Computed values

K₃AuSi₃Ge [Pmn2₁] | GGA-PBEsol | calculated band-gap energy 0.76 eV
L10 AgAu | PET-OMat-S (machine-learned potential) | heat of formation -0.07 eV/atom; vs observed: Ag0.5Au0.5 (alloy, Fm-3m): formation enthalpy = -0.0412 eV/atom (solid solution)
HfSn2GeO8 [P-1] | LDA | average distance between Ge and its 6 nearest neighbours 1.914 Å
FeNiZnSn [P4mm] | MACE-MPA-0 (machine-learned potential) (remark: doubtful: it relaxed to a cell whose proportions differ from the given one's by over 8%) | minimum optical phonon frequency ω_min at the Γ point (imaginary modes negative) 114.7 1/cm
(111)-oriented α′-Ag₃In surface [Pm-3m], slab thickness = 4.8 Å | GGA-PBE (remark: doubtful) | N(E) within ~0.2 eV of EF 0.325 states/eV per atom
In2GaAlAs4 [Pmm2], neutral In-on-As antisite (next to 2 Al and 2 Ga), 32-atom cell, from the pure elements | GGA-PBEsol | E_f 2.54 eV
BaSrZrSnO₆ [F-43m] | GGA-PBEsol | crystallographic density Dx 6.261 g/cc | mean distance to the closest neighbouring atom 2.231 Å | length of lattice vector a 8.258 Å | average distance between Ba and its 12 nearest neighbours 2.920 Å | average distance between Sr and its 12 nearest neighbours 2.920 Å
InGaSe2 [R3m], sheet, 2 layers | LDA | hole effective mass (harmonic mean over directions) 1.799 m0
LiTiO₂ [P4/mmm], hydrogen at the oxygen position (next to 4 Li and 2 Ti), substituted fraction x = 1/16 | GGA-PBEsol | N(E) within ~0.4 eV of EF 0.332 states/eV per atom
W4Ag [Fmmm], (010) surface, 8.9 Å film | GGA-PBE | E_surf 2.52 J/m^2
PtNi5 [C2/m], (100) surface, 18.4 Å film | GGA-PBEsol | E_surf 2.46 J/m^2
AgP₂BiSe₆ [R-3] | r²SCAN+D3(BJ) | length of lattice vector a 6.662 Å | lattice constant c 39.96 Å | crystallographic density Dx 5.530 g/cc | mean distance to the closest neighbouring atom 2.325 Å | avg. interlayer spacing 6.660 Å; vs observed: a = 6.652, c = 39.615 Å (293 K, diffraction)